First-principles data

[HSE06 hybrid DFT] PbSb2O6-type SrSb2O6 in P-31m: theoretical smallest direct gap = 5.06 eV
[r2SCAN meta-GGA] Ba4OCl6 in P63mc: electronic contribution to the dielectric constant = 3.00
[HSE06 hybrid DFT] hexagonal Y2O2S in P-3m1: theoretical smallest direct gap = 4.41 eV
[r²SCAN+rVV10] BaAl2P2 in P63/mmc: density ρ = 3.50 g/cm³, E_coh = 4.18 eV per atom, electronic density of states at the Fermi level N(EF) = 0.047 per eV per atom
[GGA-PBEsol] RbCaIrH6 in F-43m: maximum longitudinal piezoelectric constant e33 = 1.35 C m⁻², dh = 0.0 pC/N, maximum electromechanical coupling coefficient k_t² = 25.8 %, highest piezoelectric coupling k² for thickness-shear vibration = 70.7 %, largest thin-film transverse piezoelectric coefficient e31,f = 2.22 C m⁻², maximum energy harvesting figure of merit e31,f²/ε = 26.6 GPa
[r²SCAN+rVV10] hexagonal Ag2O in P-3m1: formation energy from the elements = -0.08 eV per atom; vs expt.: Ag2O (Pn-3m): formation enthalpy -31 kJ/mol, or -0.107 eV/atom (298 K, Kubaschewski thermochemical tables)
[r²SCAN, from the optical spectrum] V3CAs in Cmcm: free-carrier plasma energy = 3.48 eV
[r²SCAN+rVV10] KLiBe2F6 in I-42d: lowest zone-center optical phonon frequency = 42 cm-1, highest zone-centre vibrational frequency including the LO shift = 1027 cm-1
[r²SCAN+rVV10] CaSnI4 in P21/m: volume per atom = 40.5 Å3/atom
[isotropic Eliashberg theory in r²SCAN] Cu2TlIn6Bi in P4mm: isotropic Eliashberg Tc = 2.5 K
[r²SCAN+rVV10] BaBr3 in P-1: formation energy from the elements = -1.84 eV per atom
[r2SCAN meta-GGA] Li2H in R-3m: volume per atom = 11.8 Å3/atom
[HSE06 hybrid DFT] ThTe2 in Fm-3m: volume per atom = 35.4 Å3/atom
[HSE06 hybrid DFT] KNa(IO3)2 in R3: theoretical smallest direct gap = 4.22 eV
[r2SCAN meta-GGA] RbScSi in P4/nmm: volume per atom = 31.8 Å3/atom
[r2SCAN meta-GGA] YAg4 in I4/m: transport spin polarization (negative if minority spins dominate) = 0.0 %
[r2SCAN meta-GGA] YZn2Al6P8 in R-3m: formation energy from the elements = -0.71 eV per atom
[the Bethe-Salpeter equation (on r²SCAN's bands, from HSE06's gap)] Cs2(N3)Cl in I4/mmm, gap: HSE06: E_opt (lowest bright exciton, band gap from HSE06) = 4.72 eV
[r2SCAN meta-GGA] LiCaFeAs2 in Cmc21: volume per atom = 20.0 Å3/atom
[r2SCAN meta-GGA] NaBa(CO3)F in P-6m2: formation energy from the elements = -2.56 eV per atom
[r²SCAN+rVV10] K2BrClF2 in I4mm: theoretical VBM–CBM gap = 3.40 eV
[r2SCAN meta-GGA] La2ZnSnO6 in P21/c: density ρ = 7.05 g/cm³, energy above the convex hull of competing phases = 19 meV atom⁻¹, E_coh = 5.74 eV per atom
[r2SCAN meta-GGA] LaNi4Cu in P-6m2: largest site-resolved magnetic moment = 0.34 μ_B, magnetization = 0.14 T, magnitude of the spin polarisation P at the Fermi energy = 55 %, ferromagnetic stabilization energy relative to the lowest competing magnetic order = 14 meV per magnetic atom
[r²SCAN, from the optical spectrum] Pt6ZnGa8Ge3 in P-4m2: free-carrier plasma energy = 6.30 eV